Computed values

At the r²SCAN0 level, Na6OS8Si3 in P21/c, #14 shows a formation energy of -1.43 eV atom⁻¹. As measured, FeGe (P213) has a volume of 12.89 Å³/atom (diffraction). According to GGA-PBEsol, B20 FeGe in P213 has a volume of 12.1 Å3/atom. In the lab, V3Si (Pm-3n) shows a = 4.712 Å. At the optB86b-vdW level, A15 V3Si in Pm-3n shows an a-axis lattice constant of 4.675 Å. Measurements on CrS (P63/mmc) find a volume of 14.81 Å³/atom (diffraction). According to RPBE, chromous sulfide in C2/c, #15 has a volume of 16.1 Å3/atom. According to revPBE, cerium tetraboride in P4/mbm, #127 has a formation energy of -0.62 eV atom⁻¹. In experiments on CdF2 (Fm-3m), the refractive index is 1.53 (at 5500 nm). At the r²SCAN+D3 level, fluorite cadmium difluoride in Fm-3m, #225 (remark: of the electrons alone, at long wavelengths) shows a refractive index of 1.63 and an optical birefringence of 0.000. As measured, NaB15 (Imma) has a = 5.847, b = 10.298, c = 8.415 Å (diffraction, on the paper's own axes). At the HSE06+D3 level, NaB15 in Imma shows an a-axis lattice constant of 5.782 Å, a b-axis lattice constant of 10.173 Å and a c-axis lattice parameter of 8.318 Å. In experiments on FeO4Sb2 (P42/mbc), the ordered moment is 3.8 μB (for Fe, 4.2 K, neutron powder diffraction). At the vdW-DF2 level, FeO4Sb2 in P42/mbc, #135 shows a μ_spin(Fe) of 3.37 μ_B. According to SCAN, InNaSe2 in R-3m, #166 has a calculated lowest direct bandgap of 1.69 eV. According to r²SCAN, corrected for spin-orbit coupling, ZrSnS3 in Pnma has a formation energy of -1.28 eV atom⁻¹. In experiments on Ge3Lu5 (P63/mcm), the formation enthalpy is -745 kJ/mol (give or take 0.023, at 298 K). At the vdW-DF-cx level, Ge3Lu5 in P63/mcm, #193 shows a formation energy of -0.83 eV atom⁻¹. In the lab, ZrO2 (P21/c) shows a smallest direct gap of 5.3 eV (monoclinic, electron energy loss spectroscopy). At the r²SCANh level, m-zirconium oxide shows a calculated lowest direct bandgap of 5.09 eV. In experiments on Pd (Fm-3m), the bulk modulus is 180.8 GPa (fcc). At the GGA-PBEsol level, palladium in Fm-3m, #225 shows a B0 of 205 GPa. Measurements on Cu3Au (Pm-3m) find a formation enthalpy of -28.45 kJ/mol (quoted from Orr). At the r²SCAN0 level, L12 Cu3Au in Pm-3m shows a formation energy of -0.08 eV atom⁻¹. At the r²SCAN level, cristobalite-type boron orthophosphate shows a calculated lowest direct bandgap of 8.44 eV. According to r²SCAN+rVV10, cubic tricobalt tetraoxide (remark: in its own antiferromagnetic order) has a magnetic moment of 0.00 μB per atom.